DFT results

Formula  Symmetry  Case  Theory  B0 [GPa]  measured
CoMnLa₂Ge₂  #115  -  SevenNet-l3i5 (machine-learned potential)  64  -
Na₂Cs₂TeS  #99  1/1 SL  PBE  17  -
Zr₃CN  #155  -  MACE-MPA-0 (machine-learned potential)  186  -
WZrN₂  #164  -  SevenNet-0 (machine-learned potential)  373  -
Al₂GaInO₆  #8  1/1 SL  SevenNet-0 (machine-learned potential)  151  -
Ni₂CuFe  #10  -  SevenNet-0 (machine-learned potential)  176  -
Li₂Rb₂SeS  #25  3/3 SL  PET-OMat-S (machine-learned potential)  22  -
NbTaC₂  #187  -  MACE-MPA-0 (machine-learned potential)  285  -
CrHfN₂  #164  -  PET-OMat-S (machine-learned potential)  223  -
NbTaCN  #25  1/1 SL  MACE-MPA-0 (machine-learned potential)  300  -
Zn₄TeSeS₂  #6  2/2 SL  Stillinger-Weber (force field)  88  -
NiCuPt₂Co₂  #25  1/1 SL  EAM (force field)  196  -
SnZrSrBaO₆  #47  1/1 SL  rigid-ion Morse (force field)  166  -
Al3Ga3Sb2As4  Pc  2 + 2 superlattice  PET-OMAD-S (machine-learned potential)  58  -
Al₂GaIn₃Sb₃As₃  #6  2/2 SL  MACE-MPA-0 (machine-learned potential)  50  -
platinum diarsenide  #15  -  PBE  88  PtAs2 (cubic pyrite, Pa-3): bulk modulus 224 GPa (powder, synchrotron X-ray diffraction in diamond anvil cell)
GaAlIn₂SSe₃  #156  1/1 SL  PET-OMat-S+D3(BJ) (machine-learned potential)  32  -
GaSbSe₃  #9  -  MACE-MPA-0 (machine-learned potential)  18  -
V3Mn3SnPb  P3m1  2 + 2 superlattice  PET-OMat-S (machine-learned potential)  99  -
Cd4Zn2Se3S3  Pc  2 + 2 superlattice  PET-OMAD-S (machine-learned potential)  58  -
Nb4AlGaC2  P-3m1  2 + 2 superlattice  PET-OMat-S (machine-learned potential)  167  -
GaAlHgS₄  #82  1/1 SL  MACE-MPA-0 (machine-learned potential)  40  -
AgMgLi₂  #123  1/1 SL  PBE  33  -
Pd2CoNiGe2Si2  Pm  1 + 1 superlattice  MACE-MPA-0 (machine-learned potential)  146  -
Pb₂Cd₂SSeTe₂  #1  2/2 SL  MACE-MPA-0 (machine-learned potential)  26  -
BaSrCuO2Te  P4mm  1 + 1 superlattice  MACE-MPA-0 (machine-learned potential)  59  -
Ni₂Pt₂Co₂FeMn  #99  1/1 SL  PET-OMat-S (machine-learned potential)  177  -
Hg₂CdZnS₄  #6  1/1 SL  PET-MAD-S 1.6 (machine-learned potential)  60  -
WGeSi  I4mm  -  MACE-MPA-0 (machine-learned potential)  214  -
WSiC₂  #186  -  PET-OMat-S (machine-learned potential)  216  -
Sn₂CoCuMn₂  #187  -  PET-OMat-S (machine-learned potential)  95  -
Al₂SbAs  #29  2/2 SL  PET-OMat-S (machine-learned potential)  57  -